When rhombohedral AgCu$_{3}$O$_{2}$ in R$\bar{3}$m, #166 is calculated with GGA-PBEsol, the formation energy is -0.35 eV per atom.
When orthorhombic MnFe$_{3}$ in Pmm2, #25 (+0.8% (010) biaxial strain) is calculated with GGA-PBEsol, the density of states within about 0.2 eV of the Fermi level is 1.109 states/eV per atom, the mean Fermi velocity is 3.040 10⁵ m/s, the energy relative to the unstrained cell is 2.867 meV/atom and the mean in-plane stress, positive in tension is 5.446 GPa.
When wurtzite gallium(III) nitride ((0001) plane strained biaxially by +1.5%, remaining dimensions unchanged) is calculated with GFN1-xTB (tight binding), the energy relative to the unstrained cell is 4.198 meV/atom and the mean in-plane stress, positive in tension is 3.335 GPa.
We ran GGA-PBEsol on trigonal SnSi$_{4}$C$_{5}$ in P3m1, #156 (+1% uniaxial deformation along [1$\bar{1}$00]) and found that its volume is 11.5 Å³ per atom.
We ran LDA on trigonal CdO (cadmium(II) oxide) in P3$_{1}$21, #152 (at the lattice parameters of HgO) (remark: doubtful) and found that its density of states within about 0.4 eV of the Fermi level is 0.055 states/eV per atom.
When GdYSi4 in I-4m2 is calculated with MACE-MPA-0 (machine-learned potential) (remark: without LO-TO splitting), the highest zone-center phonon frequency is 414 cm⁻¹.
When Bi2TiFeO6 in Amm2 is calculated with RPBE (remark: doubtful: it includes the strain energy of another functional's geometry), the formation energy is -1.56 eV per atom.
We ran GGA-PBE on MnFePtNi in Pmmm (remark: not the ground state) and found that its net magnetic moment is 1.37 μB per atom.
We ran GGA-PBE on LaFe2P2 in I4/mmm (-1.6% biaxial strain in the (001) plane) and found that its lattice constant a is 3.756 Å, its lattice constant c is 11.16 Å, its density is 6.591 g/cm³, its mean distance to the nearest neighbour is 2.378 Å, its shortest distance from La to its first shell of neighbours is 3.136 Å and its longest distance from La to its first shell of neighbours is 3.364 Å. Experiment gives unstrained LaFe2P2 (I4/mmm) a = 3.838, c = 11.006 Å (295 K).
When trigonal GeSiO$_{4}$ in P321, #150 (+2% (0001) biaxial strain) is calculated with GGA-PBEsol, the energy relative to the unstrained cell is 2.343 meV/atom and the mean in-plane stress, positive in tension is 1.192 GPa.
When CoAl3 in P4/mmm is calculated with r²SCAN, the volume is 13.7 Å³ per atom.
When rhombohedral Al$_{3}$GaO$_{6}$ in R$\bar{3}$, #148 (+2% (0001) biaxial strain) is calculated with HSE06@PBE, the calculated smallest direct gap is 6.176 eV. When Al3GaO6 (alloy, R-3c) is measured, the band gap is 7.88 eV (film, XPS energy-loss onset).
We ran PBE+U on monoclinic Li$_{5}$V$_{2}$Fe$_{5}$O$_{12}$ in C2, #5 and found that its net magnetic moment is 0.38 μB per atom.
We ran GGA-PBEsol on rhombohedral Cd$_{5}$Zn$_{2}$SSe$_{6}$ in R3m, #160 (+3% (10$\bar{1}$0) biaxial strain) and found that its hole mass (harmonic mean over directions) is 0.164 m_e, its energy relative to the unstrained cell is 11.79 meV/atom and its mean in-plane stress, positive in tension is 2.400 GPa.
We ran PBE+D3(BJ) on monoclinic Mo$_{4}$Se$_{5}$Te$_{3}$ in Cm, #8 and found that its density is 7.493 g/cm³, its mean distance to the nearest neighbour is 2.575 Å, its lattice constant a is 26.98 Å, its lattice constant b is 3.358 Å, its lattice constant c is 5.797 Å and its β of the conventional cell is 101.4 °.
When Sn5Si3 in R3m is calculated with GFN1-xTB (tight binding), the volume is 29.0 Å³ per atom.
When tetragonal Ni$_{3}$Cu$_{4}$ in I4/mmm, #139 is calculated with vdW-DF-C09, the net magnetic moment is 0.11 μB per atom.
When tetragonal GeSn$_{3}$Zn$_{2}$O$_{6}$ in P4mm, #99 is calculated with rev-vdW-DF2, the formation energy is -1.28 eV per atom.
We ran GGA-PBE on Pt in Fm-3m and found that its bulk modulus is 249 GPa. As measured, it has a bulk modulus of 279 GPa.
When a 2D sheet of WTeSe is calculated with MACE-MPA-0 (machine-learned potential), the lowest optical phonon at the zone centre (negative if imaginary) is 132.3 cm⁻¹.
We ran GGA-PBEsol on orthorhombic IrFe$_{3}$ in Cmmm, #65 (at a pressure of 4 GPa) and found that its density of states within about 0.2 eV of the Fermi level is 1.073 states/eV per atom, its mean Fermi velocity is 3.074 10⁵ m/s, its spin polarisation near the Fermi level is -8.29 % and its largest spin moment on one atom is 2.538 μB.
When tetragonal Hf$_{3}$ZrO$_{8}$ in P$\bar{4}$m2, #115 (-0.8% (110) biaxial strain) is calculated with LDA, the strain normal to the (110) plane is 0.337 %.
We ran r²SCAN on a 2D sheet of FeNbSe$_{4}$ and found that its density of states within about 0.2 eV of the Fermi level is 0.214 states/eV per atom.
We ran EAM (force field) on CrB-type ZrNi ((001) plane strained biaxially by -2.4%, remaining dimensions unchanged) (remark: doubtful: it relaxed to a cell whose proportions differ from the given one's by over 8%) and found that its energy relative to the unstrained cell is 17.52 meV/atom and its mean in-plane stress, positive in tension is -7.840 GPa.
When orthorhombic LiCo$_{3}$O$_{4}$ in Cmmm, #65 (at a pressure of 20 GPa) is calculated with LDA, the net magnetic moment is 0.07 μB per atom.
When orthorhombic Sb$_{3}$N$_{5}$ in Imm2, #44 is calculated with LDA (remark: doubtful: it relaxed to a cell whose proportions differ from the given one's by over 8%), the calculated band gap is 0.00 eV.
When tetragonal NbAs (niobium arsenide) in I4$_{1}$md, #109 is calculated with PET-OMAD-S (machine-learned potential), the shear modulus (Hill average) is 75.48 GPa, the Young's modulus (Hill average) is 194.8 GPa, the elastic constant C11 is 242.3 GPa, the elastic constant C12 is 146.3 GPa, the elastic constant C13 is 110.3 GPa and the elastic constant C33 is 195.9 GPa.
We ran GGA-PBE on rhombohedral YInAl$_{2}$O$_{6}$ in R32, #155 and found that its lattice constant a is 5.268 Å, its lattice constant c is 12.88 Å, its density is 5.692 g/cm³, its mean distance to the nearest neighbour is 1.963 Å, its shortest distance from In to its first shell of neighbours is 2.125 Å and its longest distance from In to its first shell of neighbours is 2.125 Å.
When TaSi2CGe2 in Cm is calculated with RPBE (remark: doubtful: it includes the strain energy of another functional's geometry), the formation energy is 0.34 eV per atom.
When MgSn2GeO4 in Cm is calculated with rev-vdW-DF2, the volume is 15.3 Å³ per atom.
We ran SevenNet-l3i5+D3(BJ) (machine-learned potential) on monoclinic ScInN$_{2}$ in C2/m, #12 (+1.6% strain along [001], no Poisson relaxation) and found that its energy relative to the unstrained cell is 2.795 meV/atom and its uniaxial stress, positive in tension is 4.613 GPa.
When trigonal ZrTe$_{2}$ (zirconium ditelluride) in P$\bar{3}$m1, #164 (+1% (0001) biaxial strain) is calculated with LDA, the density of states within about 0.2 eV of the Fermi level is 0.333 states/eV per atom, the mean Fermi velocity is 5.199 10⁵ m/s, the energy relative to the unstrained cell is 1.596 meV/atom and the mean in-plane stress, positive in tension is 0.899 GPa.